crystal & space group & case & functional & volume [Å³ per atom] & lab value \\
\hline
Zr2Ti2NbN5 & C2/m & -2% biaxial strain in the (001) plane & PET-MAD-S 1.6 (machine-learned potential) & 11 & - \\
tetragonal SnSi2Ge3 & I-4m2, no. 119 & - & PBE & 25 & - \\
trigonal SnGeSSe3 & P3m1, no. 156 & -1% strain applied along the [1-100] axis & PBE+D3(BJ) & 23 & - \\
Zn2SO & Cm & - & PBEsol & 15 & - \\
NaAg2Br2I & P3m1 & +2% biaxial strain in the (11-20) plane & SevenNet-0 (machine-learned potential) & 28 & - \\
FeO & Fm-3m & -1% biaxial strain in the (001) plane & LDA & 9 & unstrained FeO (Fm-3m): volume 10.12 Å³/atom (298 K, diffraction) \\
trigonal CdZn3SeTe3 & P3m1, no. 156 & at a pressure of 3 GPa & r²SCAN & 27 & - \\
Cs2NaI3 & P-3m1 & - & RPBE+D3 & 54 & - \\
hexagonal SrTiO3 (strontium titanium oxide) & P6_3/mmc, no. 194 & - & SevenNet-0 (machine-learned potential) & 13 & SrTiO3 (Pm-3m): volume 11.91 Å³/atom (diffraction) \\
Sc2In2AlN5 & C2/m & +0.75% uniaxial strain along [010] & PBEsol & 11 & - \\
orthorhombic NbVO5 & Pnma, no. 62 & - & MACE-MPA-0+D3(BJ) (machine-learned potential) & 17 & - \\
trigonal In4Te2SeS & P3m1, no. 156 & ε_biax = +1.5% in the (0001) plane & vdW-DF-C09 & 32 & - \\
orthorhombic SrCaHf2O6 & Imm2, no. 44 & - & LDA & 13 & - \\
WMo3 & P2/m & +1.2% uniaxial strain along [001] & r²SCAN & 16 & - \\
cubic Si (silicon) & Pm-3m, no. 221 & at a pressure of 10 GPa & LAK & 15 & Si (Fd-3m) at ambient pressure: volume 20.02 Å³/atom (diffraction) \\
trigonal GaAlPAs & P3m1, no. 156 & ε_biax = -1% in the (0001) plane & PET-OMat-S (machine-learned potential) & 22 & - \\